compound	symmetry	case	theory	remark	result	expt.
Al4C2Ge	R3m	-	DFT (LDA)	-	electronic DOS in a window of about ±0.2 eV centered on the Fermi energy 0.266 states/eV per atom	-
rocksalt SnTe	Fm-3m	-	PET-MAD-S 1.6 (machine-learned potential)	-	volume per atom 32.6 Å³ per atom	volume 31.11 Å³/atom (diffraction)
SrCaScTcO6	F-43m	-	DFT-PBE	doubtful: it includes the strain energy of another functional's geometry	E_form -2.59 eV atom⁻¹	-
KNbCl6	F-43m	-	PBE+D3(BJ)	-	static relative permittivity 7.1	-
Li2TaSbO6	R3	+1.2% isotropic strain within the (11-20) plane	DFT-PBEsol	doubtful	m_h* (harmonic average over directions) 2.157 m₀	-
Li2VNbO6	P4/m	-	DFT-PBEsol	-	volume per atom 10.3 Å³ per atom	-
Ni2Zn2OF6	Fd-3m	-	PBE+U	-	lattice constant a 9.999 Å	-
Cs2AgGaCl6	P-3m1	+1.6% uniaxial strain along [0001]	DFT-PBE	-	volume per atom 32.5 Å³ per atom	-